First-principles data

| Crystal | Space group | System | measured | Functional | Remark | Result |
|---|---|---|---|---|---|---|
| In$_{2}$S$_{3}$Se$_{3}$Zr$_{2}$ | Pm | - | - | DFT (r2SCAN) | - | density of states within about 0.2 eV of the Fermi level 0.506 states/eV per atom; shear modulus (Hill average) 18.45 GPa; Young's modulus (Hill average) 44.74 GPa; Poisson's ratio (Hill average) 0.213; longitudinal speed of sound in a polycrystal 3.174 km/s; transverse speed of sound in a polycrystal 1.917 km/s |
| sulphur (S) | P4$_{2}$/mnm | - | S (Fddd): volume 26.15 Å³/atom (293 K, diffraction) | r2SCAN+D3(BJ) | - | volume 23.1 Å³/atom |
| BCCoSc | Pm | Pm-type order, 33% pairs of dissimilar atoms | - | DFT (r2SCAN) | - | density 4.771 g/cm³; mean distance to the nearest neighbour 1.832 Å; lattice constant a 4.580 Å; lattice constant b 3.327 Å; lattice constant c 17.36 Å; β of the conventional cell 90.01 ° |
| NaNbWO6 | P-421m | +1% biaxial strain in the (001) plane, other dimensions held | - | GLLB-SC | doubtful | electron effective mass 2.43 m_e |
| RbMg4PAs2 | P4/mmm | - | - | DFT (r2SCAN) | without LO-TO splitting | highest zone-center phonon 327 cm-1 |
| Fe3Sn | P63/mmc | +1% uniaxial strain along [1-100] | unstrained Fe3Sn (P63/mmc): ordered moment 2.2 μB (for Fe, saturation magnetisation) | hybrid DFT (HSE06) | - | density of states within about 0.2 eV of the Fermi level 0.288 states/eV per atom; spin polarisation near the Fermi level -17.88 %; largest spin moment on one atom 2.962 μB |
| AsF$_{4}$Rb | C2 | - | - | SevenNet-l3i5 (machine-learned potential) | - | lowest optical phonon at the zone centre (negative if imaginary) 62.48 cm⁻¹ |
| RbKP6 | P4/mcc | - | - | DFT-LDA | - | calculated band gap 1.01 eV |
| BaO$_{6}$SrTiZr | F$\bar{4}$3m | +3% uniaxial strain parallel to [001] | - | DFT (PBEsol) | - | energy relative to the unstrained cell 9.450 meV/atom; uniaxial stress, positive in tension 7.374 GPa |
| Al$_{3}$GaIr$_{2}$Zr$_{2}$ | Cm | +3% isotropic strain within the (010) plane | - | DFT (r2SCAN) | - | longest distance from Ga to its first shell of neighbours 3.292 Å; strain normal to the (010) plane -3.127 % |
| LaMg$_{2}$Si$_{2}$ | P4/mmm | - | - | DFT (r2SCAN) | - | formation energy -0.53 eV/atom |
| ordered Sc$_{2}$Te$_{0.5}$Se$_{2.5}$ | C2 | uniaxial ε_[100] = +3.6%, ε$_{⊥}$ = 0 | - | hybrid DFT (HSE06) | - | electron effective mass 1.11 m_e |
| N$_{5}$Nb$_{3}$TaV | Cm | - | - | DFT (r2SCAN) | - | lattice constant a 7.593 Å; lattice constant b 2.920 Å; lattice constant c 9.880 Å; density 9.239 g/cm³; mean distance to the nearest neighbour 2.165 Å; β of the conventional cell 107.7 ° |
| Hg$_{2}$Pb$_{2}$SeTe$_{3}$ | P$\bar{4}$m2 | - | - | DFT (r2SCAN) | - | formation energy -0.21 eV/atom |
| AsLa$_{3}$S$_{3}$ | P2$_{1}$/m | - | - | r2SCAN+SOC | - | volume 29.2 Å³/atom |
| ordered MnAl$_{0.5}$Ga$_{0.5}$ | P4/mmm | - | - | DFT (PBEsol) | without LO-TO splitting | highest zone-center phonon 338 cm-1 |
| CoPd$_{2}$ | Cmcm | - | - | DFT (PBEsol) | - | volume 13.4 Å³/atom |
| Cr$_{4}$MgMo | F$\bar{4}$3m | - | - | PET-OMat-S (machine-learned potential) | - | longitudinal speed of sound in a polycrystal 6.707 km/s; transverse speed of sound in a polycrystal 3.607 km/s; elastic Debye temperature 505.3 K |
| Bi$_{2}$Se$_{2}$Te | R3m | +3% isotropic strain within the (0001) plane | unstrained Bi2Se2Te (alloy, R-3m): band gap 0.25 eV (ARPES at 10-80 K) | MGGAC | - | calculated smallest direct gap 0.739 eV |
| chalcopyrite cadmium silicon arsenide | - | -1.5% isotropic strain within the (100) plane | unstrained CdSiAs2 (I-42d): band gap 1.55 eV | hybrid DFT (HSE06) | - | calculated band gap 1.56 eV |
| AgH$_{5}$Mg$_{2}$ | Cmcm | - | - | PBE0-1/3 | without LO-TO splitting | highest zone-center phonon 1740 cm-1 |
| MoNi$_{4}$Ti$_{3}$ | R$\bar{3}$m | - | - | MACE-MPA-0 (machine-learned potential) | - | formation energy -0.26 eV/atom |
| Au$_{2}$K$_{2}$Te$_{4}$Zr | C222 | C222-type order, 100% pairs of dissimilar atoms | - | PET-MAD-S 1.6 (machine-learned potential) | - | volume 32.7 Å³/atom |
| Cu$_{2}$La$_{2}$PbSn | P$\bar{6}$m2 | +1.6% isotropic strain within the (0001) plane | - | DFT (r2SCAN) | - | lattice constant a 4.677 Å; lattice constant c 8.207 Å; density 7.806 g/cm³; mean distance to the nearest neighbour 2.928 Å; shortest distance from Pb to its first shell of neighbours 2.700 Å; longest distance from Pb to its first shell of neighbours 2.700 Å |
| CGe$_{4}$Si$_{7}$ | P3m1 | +0.75% isotropic strain within the (0001) plane | - | DFT (PBEsol) | - | energy relative to the unstrained cell 1.278 meV/atom; mean in-plane stress, positive in tension 1.465 GPa |
| Ge$_{6}$HfNi$_{6}$ | P6/mmm | - | - | DFT (PBEsol) | - | lowest optical phonon at the zone centre (negative if imaginary) -55.96 cm⁻¹ |
| Ag$_{7}$Cu | Fm$\bar{3}$m | - | - | MACE-MPA-0 (machine-learned potential) | - | formation energy 0.05 eV/atom |
| PRbZn | P$\bar{6}$m2 | - | - | PET-MAD-S 1.6 (machine-learned potential) | - | lowest optical phonon at the zone centre (negative if imaginary) 83.47 cm⁻¹ |
| VAu4 | C2/m | +3% biaxial strain in the (100) plane, other dimensions held | - | hybrid DFT (HSE06) | - | calculated band gap 0.00 eV |
| Cu$_{5}$Ni$_{6}$Ru | Immm | - | - | SevenNet-l3i5 (machine-learned potential) | - | lowest optical phonon at the zone centre (negative if imaginary) 97.03 cm⁻¹ |
| TiNb6 | I4/mmm | - | - | SevenNet-l3i5 (machine-learned potential) | - | elastic constant C11 211.0 GPa; elastic constant C12 144.5 GPa; elastic constant C13 141.2 GPa; elastic constant C33 212.5 GPa; elastic constant C44 -2.41 GPa |
| Mg5ZnSSe5 | R3 | - | - | DFT (r2SCAN) | - | calculated smallest direct gap 3.161 eV |